AgNCO in Cmcm, biaxially strained by -0.8% in the (010) plane / r²SCAN+D3(BJ) / calculated minimum vertical band gap 2.601 eV
LuAlBr5Cl in P1 / HSE06+BSE (remark: doubtful) / E_b^exc of the direct-exciton ground state 0.996 eV / energy of the first bright exciton 4.056 eV / real part of the complex refractive index at 589 nm with excitonic effects 2.030
PdSn2 in Pnnm / HSE / V/N 22.5 Å³ per atom; vs experiment: PdSn2 (I41/acd): volume = 21.37 Å³/atom (diffraction)
InAl5P4Bi2 in P3m1 / GGA-PBEsol / density of states within about 0.4 eV of the Fermi energy 0.217 states/eV per atom
Mo5WH6 in P-62m / MACE-MPA-0 (machine-learned potential) / bulk modulus 311 GPa
MnGaAl2 in I4/mmm / PET-OMat-S (machine-learned potential) / wavenumber of the lowest-lying optical phonon at the Brillouin zone centre (negative if imaginary) 152.0 cm^-1
Ti2SiO in R3m / HSE12 / wavenumber of the lowest-lying optical phonon at the Brillouin zone centre (negative if imaginary) 153.7 cm^-1
ordered MgBiAs0.5P0.5 in C2 / GGA-PBEsol / Θ_D (elastic) 173.4 K
Nb2IrPt5 in I4/mmm, [100] axis strained uniaxially by -2% / PET-OMat-S (machine-learned potential) / V/N 15.7 Å³ per atom
In2SSe2 in C2/m / r²SCAN+D3(BJ) / reciprocal of the direction-averaged inverse hole effective mass 0.638 m_0
ordered In0.25Ga0.75Te0.5S0.5 in P3m1, pressurized to 6 GPa / DFT-LDA / calculated band-gap energy 0.00 eV
ordered AgIn0.5Ga0.5Te2 in I-4 / HSE / calculated band-gap energy 1.08 eV; vs experiment: AgIn0.5Ga0.5Te2 (alloy, I-42d): band gap = 1.14 eV (film, optical absorption)
TiSe (titanium(II) selenide) in P-6m2 / r²SCAN (remark: without LO-TO splitting) / highest optical phonon frequency at Γ 286 cm^-1
Cd4MgZnSe5Te in Cm, -3% biaxial strain in the (001) plane / DFT-LDA / V/N 26.5 Å³ per atom
Ga3BN2P2 in P-4m2 / rev-vdW-DF2 / G_H 85.04 GPa / modulus of elasticity (Hill average) 210.9 GPa / c11 269.7 GPa / c12 42.10 GPa / c13 93.19 GPa / c33 220.5 GPa
Hf3TiIn in Imm2, [100] axis strained uniaxially by +1% / N12 / calculated band-gap energy 0.00 eV
In5NP4 in R3m, [0001] axis strained uniaxially by -1.5% / GGA-PBEsol / V/N 23.2 Å³ per atom
NbIrAgPt in Pmmm, in the unit cell of NbIrRhPt / GGA-PBEsol / electron-phonon mass enhancement parameter λ 0.710 / electronic mean free path ℓ at 300 K 2.952 nm
CoSnCl4F2 in P-1 / HSEsol / max. atomic spin moment m_s 2.661 μ_B / enthalpy of mixing ΔH_mix from the R-3 end members CoSnF6 and CoSnCl6 32.24 meV/atom
IrSnSe4 in C2/m, +1.6% biaxial strain in the (100) plane, other dimensions held / r²SCAN+D3(BJ) / mean nearest-neighbour distance 2.532 Å / minimum first-shell distance around Sn 2.728 Å / longest center-to-vertex distance in the Sn coordination polyhedron 2.741 Å
ordered Ga0.4Al0.6N in Imm2 / r²SCAN / V/N 10.8 Å³ per atom
Hf3PbO8 in Immm, biaxially strained by -2% in the (001) plane / GGA-PBEsol / wavenumber of the lowest-lying optical phonon at the Brillouin zone centre (negative if imaginary) 17.34 cm^-1 / average high-frequency dielectric constant 5.184 / zero-frequency electronic refractive index (directional average) 2.277
Sc6AlN7 in Immm, biaxially strained by +1.6% in the (001) plane / r²SCAN / calculated minimum vertical band gap 0.898 eV
Mg4GeSe5 in I4/m, +0.5% biaxial strain in the (001) plane / GGA-PBEsol / wavenumber of the lowest-lying optical phonon at the Brillouin zone centre (negative if imaginary) 75.08 cm^-1 / average high-frequency dielectric constant 11.12 / zero-frequency electronic refractive index (directional average) 3.334
Sr2LaTaO6 in R-3 / HSE / calculated band-gap energy 5.16 eV
AcLuTe3 in Cmcm / GGA-PBEsol / ΔH_f -1.46 eV atom⁻¹
Si3GeC6 in Cm / r²SCAN / ΔH_f 0.69 eV atom⁻¹
CaGeN in P4/nmm, +3% axial strain along [001] at fixed cross-section / DFT-LDA / density of states within about 0.2 eV of the Fermi energy 0.183 states/eV per atom
TiGeO4 in P-421m / BLYP / ΔH_f -2.33 eV atom⁻¹
HfFe3Al2 in Cmmm / GGA-PBEsol / unit cell dimension a 4.128 Å / unit-cell parameter b 12.35 Å / unit cell dimension c 2.993 Å / density 8.709 g/cc / mean nearest-neighbour distance 2.488 Å / average distance from Hf to its 8 nearest neighbors 2.594 Å
Mo6AgNi in Pm-3 / MACE-MPA-0 (machine-learned potential) / V/N 15.4 Å³ per atom
MgAgSe2O6 in C2/m, [100] axis strained uniaxially by +2.4% / GGA-PBEsol / density of states within about 0.2 eV of the Fermi energy 0.228 states/eV per atom / E_strained − E_unstrained 0.644 meV/atom / uniaxial stress σ (positive in tension) 0.608 GPa